Computed values

| formula | symmetry | case | functional | remark | calculated band gap Eg [eV] | experiment |
|---|---|---|---|---|---|---|
| ScZn2 | P-62m | - | PBEsol | - | 0.00 | - |
| Pb5Se4Te | I4/mmm | - | LDA | - | 0.19 | - |
| AlGaMgS2SeTe | P1 | +1.6% biaxial (001) strain at constant perpendicular cell length | PBEsol | - | 1.98 | - |
| AlCuSSe | Cc | - | LDA | - | 1.38 | - |
| LuRbS2 | P63/mmc | using the RbScS2 cell parameters | DD-RSH-CAM+SOC | - | 3.70 | LuRbS2 (R-3m): band gap = 4.0 eV (doped, band edge in photoluminescence excitation) |
| Fr2MnI4Cl2 | I4/mmm | - | LAK | - | 0.00 | - |
| Cs3KLi2P2 | Pm | - | HSE06 | - | 1.62 | - |
| BeGe2MgP4 | I-4 | +2% biaxial (110) strain at constant perpendicular cell length | SCAN0 | - | 2.60 | - |
| Cr5Ti | C2/m | (010)-plane biaxial strain: -1.6% | LDA (VWN) | - | 0.00 | - |
| CoTi5 | Cmmm | - | HSE06 | - | 0.00 | - |
| MgGa2Te3Se | P1 | - | HSE06 | - | 2.26 | - |
| Bi2CrCuO6 | C2/m | - | HISS | doubtful | 1.78 | - |
| CoMn2Ni | P4/mmm | on the lattice of CoPt2Ni | PBEsol | - | 0.00 | - |
| MgS2Sr | P4/mmm | using the CaMgS2 cell parameters | PBEsol+SOC | - | 1.82 | - |
| Pt2S3Se3Ti | P3m1 | -4.5% biaxial (0001) strain at constant perpendicular cell length | HSE06+D3(BJ) | doubtful | 0.29 | - |
| CaMg5N4 | C2 | - | HSE06 | - | 2.11 | - |
| Y2SnTe4 | C2/m | - | r2SCAN | - | 0.70 | - |
| B2Re | R-3m | +1.6% biaxial (10-10) strain at constant perpendicular cell length | LDA | - | 0.00 | - |
| Ge2LaPdSi | I4mm | +2% biaxial (100) strain at constant perpendicular cell length | HSE06 | - | 0.00 | - |
| HfNiP | P-6m2 | - | HISS | - | 0.00 | - |
| ScGaAl2N4 | Cmmm | - | B1WC | - | 3.39 | - |
| Cu2LaO6Y | R32 | - | PBEsol | - | 0.00 | - |
| Li9NS3 | Pm-3m | - | HSE06 | - | 3.51 | - |
| Cd5SSe5Zn | R3 | - | HSE12s | - | 1.86 | - |
| F3Sb | Ama2 | at p = 0.5 GPa | DD-RSH-CAM | - | 7.48 | F3Sb (Ama2) at ambient pressure: optical gap = 4.3 eV (UV-vis-NIR absorption edge) |
| PbSe4Sr4Te | I4/m | - | HSE06 | - | 2.32 | - |
| Si3GeTe4I4 | P1 | -2.25% biaxial strain in the (010) plane | HSE06+D3(BJ) | - | 1.26 | - |
| Heusler InMgPd2 | - | using the TiPd2In cell parameters | HISS | - | 0.00 | - |
| Na2Ga2S3Se | C2 | - | HISS | - | 4.13 | - |
| ε-InSe | - | at p = 2 GPa | r²SCAN+D3(BJ) | - | 0.85 | InSe (P-6m2) at ambient pressure: band gap = 1.31 eV (4 K, near-band-edge photoluminescence peak) |
| Hg7Se5Te2 | R-3m | - | HSE06 | - | 0.00 | - |
| Cr4TaTi | F-43m | (110)-plane biaxial strain: +2% | PBEsol | - | 0.00 | - |